First-principles data

α-Sb2Te3; HSE06+D3; cell volume per atom 30 A^3/atom; vs expt.: volume 31.24 Å³/atom (diffraction)
hexagonal LaBr3 (P63/m); revPBE; cell volume per atom 34 A^3/atom; vs expt.: volume 30.98 Å³/atom (diffraction)
beta-FeSO4; HSE06+D3 (remark: D3 may have made this false); cell volume per atom 12 A^3/atom; vs expt.: volume 11.81 Å³/atom (293 K, diffraction)
IrO2 (P42/mnm); vdW-DF2; cell volume per atom 12 A^3/atom; vs expt.: volume 10.68 Å³/atom (diffraction)
BGO (Bi4Ge3O12); HSEsol; cell volume per atom 15 A^3/atom; vs expt.: volume 15.22 Å³/atom (diffraction)
hcp Zn (P63/mmc); BLYP (remark: it relaxed far from the starting structure); cell volume per atom 18 A^3/atom; vs expt.: volume 15.21 Å³/atom (diffraction)
cubic Laves phase Ir2Sc; RPBE; cell volume per atom 17 A^3/atom; vs expt.: volume 16.53 Å³/atom (diffraction)
tetragonal FeTe (P4/nmm); revPBE; cell volume per atom 36 A^3/atom; vs expt.: FeTe (P63/mmc): volume 17.67 Å³/atom (diffraction)
BaPdI4O12 (P1); PBE+D3; cell volume per atom 17 A^3/atom; vs expt.: volume 16.60 Å³/atom (293 K, diffraction)
lanthanum gold antimonide (LaAuSb2) (P4/nmm); vdW-DF2; cell volume per atom 30 A^3/atom; vs expt.: volume 25.66 Å³/atom (diffraction)
spinel Cr2CoO4 (Fd-3m); PBE0; cell volume per atom 10 A^3/atom; vs expt.: volume 10.34 Å³/atom (diffraction)
uranium arsenide (UAs2) (P4/nmm); vdW-DF2; cell volume per atom 25 A^3/atom; vs expt.: volume 21.15 Å³/atom (diffraction)
PrScO3 (Pnma); AM05; cell volume per atom 13 A^3/atom; vs expt.: volume 13.01 Å³/atom (298 K, diffraction)
SnSr2S3F2 (Pnma); r2SCAN+D4; cell volume per atom 21 A^3/atom; vs expt.: volume 20.79 Å³/atom (diffraction)
half-Heusler CoTiSb (F-43m); r2SCAN+D3; cell volume per atom 16 A^3/atom
NbCo3 intermetallic (P63mc); RPBE; cell volume per atom 13 A^3/atom
Hg2SO4 (P2/c); LAK; cell volume per atom 17 A^3/atom; vs expt.: volume 16.61 Å³/atom (diffraction)
strontianite (SrCO3); revTPSS; cell volume per atom 13 A^3/atom; vs expt.: volume 12.76 Å³/atom (diffraction)
mixed-valence perovskite AuCsI3; PBE0; cell volume per atom 45 A^3/atom; vs expt.: volume 41.49 Å³/atom (297 K, diffraction)
rock-salt MgS; PET-MAD (a learned potential that was trained on r2SCAN), at its own relaxed structure and not DFT's; cell volume per atom 18 A^3/atom; vs expt.: volume 17.61 Å³/atom (diffraction)
SmCsGeSe4 (P212121); r2SCAN+D4; cell volume per atom 31 A^3/atom; vs expt.: volume 31.04 Å³/atom (298 K, diffraction)
Ga3Nd3Ge2O10S3 (P-62c); rev-vdW-DF2; cell volume per atom 15 A^3/atom
cubic Y2O3; revPBE; cell volume per atom 15 A^3/atom; vs expt.: volume 14.90 Å³/atom (295 K, diffraction)
tetragonal TlSe; vdW-DF3-opt2; cell volume per atom 28 A^3/atom; vs expt.: volume 28.02 Å³/atom (diffraction)